{"formula": "CoCu5", "sg": "Cmmm", "xc": "EAM (force field)", "volume [Å³/atom]": 11.7}
{"formula": "BaSrAgBi", "sg": "F-43m, #216", "xc": "AM05", "volume [Å³/atom]": 33.7}
{"formula": "4H-ZnS", "sg": "P63mc, #186", "experimental value": "volume 19.81 Å³/atom (4-layer polytype, diffraction)", "xc": "r2SCAN+D3(BJ)", "volume [Å³/atom]": 19.3}
{"formula": "CsAgC2", "sg": "P4/mmm, #123", "xc": "SevenNet-l3i5 (machine-learned potential)", "volume [Å³/atom]": 31.5}
{"formula": "GaNbO4", "sg": "I-4, #82", "case": "+1% uniaxial strain parallel to [110]", "experimental value": "unstrained GaNbO4 (C2): volume 12.59 Å³/atom (diffraction)", "xc": "GGA-PBEsol", "volume [Å³/atom]": 25.0}
{"formula": "MgHgS2", "sg": "P-4m2, #115", "xc": "r²SCAN", "volume [Å³/atom]": 24.3}
{"formula": "Sc4GaPS2", "sg": "P2/m", "xc": "r2SCAN+SOC", "volume [Å³/atom]": 18.8}
{"formula": "Cr8Al3C", "sg": "P422, #89", "xc": "BEEF-vdW", "volume [Å³/atom]": 12.0}